Crystal, Symmetry, Case, experimental value, Functional, Remark, Highest zone-center phonon [cm⁻¹]
delafossite AgAlO₂, "R3̄m, No. 166", -1.2% [0001] uniaxial strain, "unstrained AgAlO2 (3-layer polytype, R-3m): highest zone-centre phonon 711 cm⁻¹ (powder, Raman)", PBEsol, without LO-TO splitting, 713
CaLaAlO₄, "I4mm, No. 107", -, -, MACE-MPA-0 (machine-learned potential), without LO-TO splitting, 679
NaPbZrNbO₆, "F4̄3m, No. 216", -, -, SevenNet-0 (machine-learned potential), without LO-TO splitting, 825
ordered InTe₀.₂₅Se₀.₂₅S₀.₅, "P3m1, No. 156", -, -, LDA, without LO-TO splitting, 272
Pb₂ScNbO₆, "Pmm2, No. 25", -, -, MACE-MPA-0 (machine-learned potential), without LO-TO splitting, 708
Sr₂TiPbO₆, "Fm3̄m, No. 225", -, -, MACE-MPA-0 (machine-learned potential), without LO-TO splitting, 751
ordered InAs₀.₂₅Sb₀.₇₅, "Amm2, No. 38", in the unit cell of Ga₄AsSb₃, -, PET-OMAD-S (machine-learned potential), without LO-TO splitting, 269
MgZnO2, P3m1, -, -, LDA, without LO-TO splitting, 554
GaP, -, two-dimensional structure, -, GFN1-xTB (tight binding), without LO-TO splitting, 385
ordered Sn₀.₅Si₀.₅O₂, "I4₁md, No. 109", -, -, LDA, without LO-TO splitting, 879
In3Cu5O4, C2/m, -, -, MACE-MPA-0 (machine-learned potential), without LO-TO splitting, 653
Fe₂Pt₃Ni₃, "Pmm2, No. 25", -, -, PET-OMat-S (machine-learned potential), without LO-TO splitting, 241
YHF, "F4̄3m, No. 216", 4 GPa, -, r2SCAN, without LO-TO splitting, 1015
Pb₂SnTiO₆, "P4/mmm, No. 123", -, -, PBE, without LO-TO splitting, 740
ScTaO₄, "C2/c, No. 15", -, -, PET-OMat-S (machine-learned potential), without LO-TO splitting, 795
LiAgClBr, "P4/mmm, No. 123", -, -, MACE-MPA-0 (machine-learned potential), without LO-TO splitting, 142
NaBiSeTe, "P3m1, No. 156", -, -, PET-OMat-S (machine-learned potential), without LO-TO splitting, 194
gamma TiAl, -, -2.4% biaxial strain parallel to (100), -, MACE-MPA-0 (machine-learned potential), without LO-TO splitting, 306
Si₂N₂O, "Cmc2₁, No. 36", 5 GPa, -, PBE, without LO-TO splitting, 1056
Lu₂RhCoC₂, "Pmmm, No. 47", -, -, MACE-MPA-0 (machine-learned potential), without LO-TO splitting, 833
SnGe6Pb, Pm, -, -, GFN1-xTB (tight binding), without LO-TO splitting, 235
hexagonal Na3Sb, P63/mmc, +0.75% biaxial strain in the (0001) plane, -, PBEsol, without LO-TO splitting, 203
Li₂CuSb, "F4̄3m, No. 216", +1% biaxial strain parallel to (001), -, PBEsol, without LO-TO splitting, 364
alpha-quartz SiO₂, -, "(0001) biaxial strain, ε∥ = +2.4%, ε⊥ = 0", "unstrained SiO2 (P3221): highest zone-centre phonon 1157 cm⁻¹ (1.5 K, infrared reflectivity fit)", PBEsol, without LO-TO splitting, 1150
Hf₅NbN₆, "P2/m, No. 10", -, -, PET-OMat-S (machine-learned potential), without LO-TO splitting, 528
ordered W₀.₅Mo₀.₅O₃, "Amm2, No. 38", 6 GPa, -, PBE, without LO-TO splitting, 982
orthorhombic La₂Ti₂O₇, "Cmc2₁, No. 36", -1% biaxial strain parallel to (010), -, SevenNet-l3i5+D3(BJ) (machine-learned potential), without LO-TO splitting, 791
fluorite-type NiSi₂, -, +3.6% [001] uniaxial strain, -, PBEsol, without LO-TO splitting, 342
Al3Se2S, Cm, -, -, PET-OMAD-S+D3(BJ) (machine-learned potential), without LO-TO splitting, 471
Ba₃Ti₂SnO₉, "Cmm2, No. 35", -, -, rigid-ion Morse (force field), doubtful; without LO-TO splitting, 696
Hf₃MoN₂, "Imm2, No. 44", -, -, MACE-MPA-0 (machine-learned potential), without LO-TO splitting, 527
ordered K₀.₅Li₀.₅TaO₃, "R32, No. 155", -, -, PBE, without LO-TO splitting, 903